* 3C-silicon carbide in F-43m, #216, +2.4% axial strain in the [110] direction: PET-MAD-S 1.6 (machine-learned potential) V/N 10.5 Å³ per atom [measured: unstrained SiC (F-43m): volume = 10.35 Å³/atom (diffraction)]
* tetragonal AlIn₂As₂Sb in I-4m2, #119: r2SCAN V/N 28.5 Å³ per atom